DFT results

According to LDA, PdTe (palladium monotelluride) [R-3m] has a volume per atom of 22 Å3/atom. In experiments on PdTe (P63/mmc), the volume is 21.17 Å³/atom (diffraction). According to PBE, Nb6AlIn [Pm-3] has a volume per atom of 18 Å3/atom. At the MACE-MPA-0 (machine-learned potential) level, Li₄Mg₂PbSn [R-3m] (-1.5% uniaxial strain along [0001]) shows a volume per atom of 19 Å3/atom. At the LAK level, SiSn [P6₃mc] (at 2 GPa) shows a volume per atom of 28 Å3/atom.